fluorite-type LuH2 in Fm-3m by vdW-DF3-opt2 => atomic volume 10.3 Å³ per atom [measured: volume = 10.62 Å³/atom (diffraction)]